Computed values

LaMnFeGe2 in I-4m2, tetragonal by MS1 (remark: doubtful: it includes the strain energy of another functional's geometry) → energy of formation -0.52 eV/atom
MgAuAgIn in F-43m, cubic, using the MgIrAgIn cell parameters by r²SCAN → phonon-limited resistivity at 300 K 5.3 μΩ cm
Zr3S2Se4 in P-3m1, -1% biaxial strain in the (0001) plane by GFN1-xTB (tight binding) (remark: doubtful: it relaxed to a cell whose proportions differ from the given one's by over 8%) → energy relative to the unstrained cell 1.460 meV/atom, mean in-plane stress, positive in tension -1.026 GPa
Ca2PdH4 in I4/mmm, tetragonal by LAK → volume 13.0 Å³/atom
Cd4Hg2S3TeSe2 in Cm by r²SCAN → theoretical smallest direct gap 0.239 eV
BiCrO3 in R-3c, rhombohedral by r²SCAN (remark: not the ground state) → energy of formation -1.80 eV/atom
Rb4H4TeS3 in Cm, monoclinic by HSE06 → theoretical smallest direct gap 2.326 eV
Cd2Ga2O5 in R3m, rhombohedral by HSE06 → theoretical band gap 1.41 eV
MgZn3Se2Te2 in P3m1, trigonal, (0001) plane strained biaxially by -2.4% by LDA → energy relative to the unstrained cell 11.20 meV/atom, mean in-plane stress, positive in tension -2.765 GPa
In3Al2P2As3 in R3m, rhombohedral by PBEsol → lowest optical phonon at the zone centre (negative if imaginary) 34.41 cm⁻¹
Sr5MgN2Sb2 in I4/mmm by B3PW91 → theoretical band gap 0.99 eV
Cu5Sn in R32, rhombohedral by HSE06 → density of states within about 0.2 eV of the Fermi level 0.217 states/eV per atom
NaAlSbH in P63mc, hexagonal by PBEsol → elastic Debye temperature 282.1 K
rutile SnO2 in P42/mnm, +1.5% shear strain between [001] and [110] by rigid-ion Morse (force field) → energy relative to the unstrained cell 1.054 meV/atom, shear stress 1.881 GPa
HfTaGaC in P-3m1, trigonal, (11-20) plane strained biaxially by +1% by r²SCAN → lattice constant a 3.214 Å, lattice constant c 13.84 Å, density 11.93 g/cm³, mean distance to the nearest neighbour 2.378 Å, shortest distance from Hf to its first shell of neighbours 2.240 Å, longest distance from Hf to its first shell of neighbours 2.255 Å
RbMg2BO3Br2 in R32, rhombohedral by r²SCAN → hole mass (harmonic mean over directions) 2.306 m_e
K3NaTe4O10 in Pm by SG4 → mean electron mass 1.22 m_e
Ti2InGa in P4/mmm, tetragonal by r²SCAN → resistivity times mean free path, ρλ (in the basal plane) 9.788 10⁻¹⁶ Ω m², resistivity times mean free path, ρλ (along c) 45.46 10⁻¹⁶ Ω m²
ScI3 in R-3, rhombohedral, (0001) plane strained biaxially by +1.5% by rVV10 → volume 38.7 Å³/atom
Ga3AlN3Sb in R3m, rhombohedral by r²SCAN → energy of formation -0.51 eV/atom
SiGe in P-6m2, +1.2% shear strain between [0001] and [11-20] by r²SCAN → lowest optical phonon at the zone centre (negative if imaginary) 66.86 cm⁻¹
LaAlO3 in Imma by SCAN+rVV10 → theoretical band gap 4.26 eV; vs measured: LaAlO3 (R-3c): band gap 5.6 eV (single crystal, optical measurement)
In2Al4AsSb5 in P3m1, trigonal by PBEsol (remark: without LO-TO splitting) → top optical phonon 343 cm-1
BiSeO in I4/mmm by r²SCAN → mean electron mass 0.28 m_e